r2SCAN+SOC gives YMgAlSe4 (space group Imma) a valence-band spin splitting Δv of 0.00 meV, a k-linear spin-splitting coefficient of the valence band of 0.00 eV Å, a conduction-band spin splitting of 0.00 meV and a coefficient α of the linear-in-k spin splitting in the conduction band of 0.00 eV Å.

r2SCAN+rVV10 predicts that BiLaPt (space group P63mc, #186) has an interband contribution to ε2 at 3 eV of 14 and an interband contribution to ε2 at 5 eV of 12.

r2SCAN+rVV10 predicts that La2Pt2Te (space group I4/mmm, #139) has a mean Bader basin volume V_Bader of La of 22.1 Å^3, a mean Bader basin volume V_Bader of Pt of 23.9 Å^3 and a mean Bader basin volume V_Bader of Te of 39.7 Å^3.

r2SCAN+rVV10 shifted to the HSE06 gap gives C9H9NO2S (space group P-1) a n(589 nm) at 38° from c of 1.56, a real part of the refractive index at 589 nm with the electric field 9° off the b axis of 1.83 and a principal refractive index at 589 nm (40° from a) of 1.90.

r²SCAN gives La5Fe2B6 (space group R-3m) an electric field gradient Vzz at Fe of 5.86 ×10²¹ V/m², an EFG asymmetry (Fe) of 0.00, an electric field gradient Vzz at B of 0.45 ×10²¹ V/m², an EFG asymmetry (B) of 0.05, an unsigned quadrupole coupling constant (QCC) of B of 0.443 MHz and a maximum boron nuclear quadrupole resonance (NQR) frequency of 0.222 MHz.

r²SCAN predicts that Tl3CuF6 (space group R-3m) has a valence-band separation Ev1 − Ev2 within the VBM spin channel of 0.77 eV.

r²SCAN predicts that La2O5Zn2 (space group Pnma, #62) has an electron density-of-states effective mass of 0.47 m0, an effective conduction band density of states (300 K) of 8e+18 per cm³, an energy separation to the next conduction band of 0.52 eV, a mh of 0.95 m0, a density of states effective mass of holes of 2.2 m0 and a NV (300 K) of 8e+19 per cm³.

r²SCAN predicts that EuTl2 (space group P63/mmc, #194) has an atomic volume of 30 Å³/atom. Measurements on it find a volume of 29.14 Å³/atom (diffraction).

r²SCAN predicts that BaGeIn2Mg (space group Imm2, #44) has a closest In–Ge contact distance of 2.73 angstrom, a closest Mg–Ge contact distance of 2.84 angstrom and a closest Ba–Ge contact distance of 3.65 angstrom.

r²SCAN predicts that Ba3In4O9 (space group R32) has a C11 of 209 GPa, a C12 of 89.6 GPa, a C13 of 62.7 GPa, a C33 of 238 GPa, a C44 of 28.4 GPa and a C14 of -2.5 GPa.

r²SCAN predicts that Hf6NiGe2 (space group P-62m) has a closest Hf–Ni contact distance of 2.57 angstrom and a closest Hf–Ge contact distance of 2.86 angstrom.

r2SCAN+rVV10 shifted to the HSE06 gap gives C6H8BrN (space group Pnma, #62) a long-wavelength refractive index of 1.78, an ε∞ of 3.15, an index of refraction at 589 nm of 1.83, a Δn (long-wavelength limit) of 0.257, an optical anisotropy Δn (589 nm) of 0.284 and an Abbe's number of 20.